PBEsol run on Ta2NbWMo2 (Cmmm, No. 65) (remark: without LO-TO splitting) finished: top optical phonon = 248 cm⁻¹
PET-OMAD-S (machine-learned potential) run on cadmium oxide (I4/m, No. 87) finished: volume = 19.2 Å³ per atom [experiment: CdO (Fm-3m): volume 12.94 Å³/atom (diffraction)]
r2SCAN+SOC run on MgRh2In (P4/mmm) finished: volume = 15.6 Å³ per atom
r2SCAN+rVV10+SOC run on Mg3CdPt4In4 (P-43m, No. 215) finished: density of states within about 0.4 eV of the Fermi level = 0.415 states/eV per atom, energy of mixing from MgPtIn and CdPtIn in the F-43m structure = -1.758 meV/atom
r2SCAN+D3(BJ) run on LiTaIrAl (F-43m, No. 216) finished: static permittivity = 30.4
vdW-DF2 run on AuAl (P63/mmc) finished: density of states within about 0.2 eV of the Fermi level = 0.345 states/eV per atom, mean Fermi velocity = 10.84 10⁵ m/s
HSE12s run on Sc3AlN4 (Pm-3m), +4.5% biaxial strain in the (001) plane, other dimensions held finished: calculated band gap = 1.69 eV
PET-OMAD-S (machine-learned potential) run on HfTiHg (P4/nmm, No. 129) (remark: without LO-TO splitting) finished: top optical phonon = 240 cm⁻¹
LDA run on VMoSi2C4 (P3m1, No. 156) finished: energy of formation = 0.08 eV per atom
PBEsol run on Ra2SrCaBr8 (C2/m, No. 12), ε = +3% along [010], all other strain components zero finished: lowest optical phonon at the zone centre (negative if imaginary) = -43.51 cm⁻¹, mean electronic relative permittivity = 3.403, long-wavelength refractive index (mean over directions) = 1.845
HSE06 run on NbTa2 (Fd-3m, No. 227) finished: volume = 18.7 Å³ per atom
LDA run on Heusler ScAu2Al finished: density of states within about 0.2 eV of the Fermi level = 0.442 states/eV per atom, mean Fermi velocity = 7.059 10⁵ m/s